Formula; Symmetry; experiment; Theory; Result
Ba2CoPtO6; P-3m1; -; HSE06; "calculated Eg^dir 2.51 eV; calculated band gap with SOC 2.35 eV"
YOF; P2_1/c; YOF (R-3m): band gap = 7.2 eV (powder); GW (G0W0@r2SCAN); "calculated Eg^dir 7.65 eV; quasiparticle weight at the valence band maximum 0.79; quasiparticle renormalization factor Z at the CBM 0.87; calculated band gap with SOC 7.51 eV; calculated minimum direct band gap with spin-orbit coupling 7.65 eV"
Ag3Co(NH3)2(CN)6; C2/c; -; HSE06; "calculated Eg^dir 4.77 eV; calculated band gap with SOC 4.67 eV"
CaPtH3; C2/c; -; HSE06; "calculated Eg^dir 2.15 eV; calculated band gap with SOC 2.03 eV; calculated minimum direct band gap with spin-orbit coupling 2.03 eV"